Computed values

VMoS$_{4}$F (space group R3m, #160) | r²SCAN+rVV10 | calculated direct gap E$_{g}$^dir: 0.81 eV
MgMo$_{2}$O$_{7}$ (space group P2$_{1}$/c, #14) | r²SCAN+rVV10 | cell volume per atom: 14.9 Å3/atom; vs experimental value: volume 15.68 Å³/atom (diffraction)
Ru3Bi5 (space group R-3m) | r²SCAN+rVV10 | formation energy from the elements: 0.31 eV/atom
Mg$_{2}$Pt$_{2}$H (space group Cmce, #64) | PBEsol | density ρ: 11.22 g/cm^3 | formation energy ΔE$_{cp}$ relative to the most competing phases: 37 meV per atom | DOS at the Fermi level: 0.26 per eV per atom
KFe$_{3}$O$_{5}$ (space group R3, #146) | r²SCAN+U | density ρ: 3.39 g/cm^3
GeO$_{2}$ (space group I4$_{1}$/amd, #141) | DD-RSH-CAM with spin-orbit coupling | calculated difference between the lowest direct and fundamental band gaps (E$_{dir}$ − E$_{g}$) in DD-RSH-CAM: 0.66 eV
Ti$_{6}$Fe$_{7}$Zn$_{5}$ (space group R$\bar{3}$m, #166), double counting: fixed, bands: r2scan, kelvin: 600 | r²SCAN+DMFT at 600 K with a fixed double counting, paramagnetic | DMFT gap in the paramagnetic phase: 0.0 eV | maximum persistent local moment μ$_{loc}$ (one Cartesian component, paramagnetic DMFT): 0.76 μ_B | highest DMFT-calculated instantaneous local moment along the quantization axis: 1.94 μ_B
Ti4O (space group Cmce) | r²SCAN | calculated energy gap: 0.00 eV
HfRuPo (space group F$\bar{4}$3m, #216), start: HSE06 | G0W0 from HSE06 with spin-orbit coupling | G₀W₀ margin of the topological class: 0.28 eV | signed inversion gap at the G0W0 level (negative when bands are inverted): -1.16 eV | persistent inversion energy in the single-shot GW approximation: -0.28 eV
Ba$_{3}$MoS$_{6}$ (space group P6$_{3}$/mmc, #194) | r²SCAN | density ρ: 3.81 g/cm^3 | formation energy ΔE$_{cp}$ relative to the most competing phases: 297 meV per atom | cohesive energy (E$_{coh}$): 4.42 eV/atom | DOS at the Fermi level: 0.11 per eV per atom
MnScN$_{2}$ (space group Pmc2$_{1}$, #26) | r²SCAN | formation energy from the elements: -1.37 eV/atom
Ni$_{2}$SiO$_{4}$ (space group Pnma, #62) | r²SCAN | B$_{0}$: 165 GPa; vs experimental value: bulk modulus 165 GPa (olivine, single crystal, 298 K, adiabatic)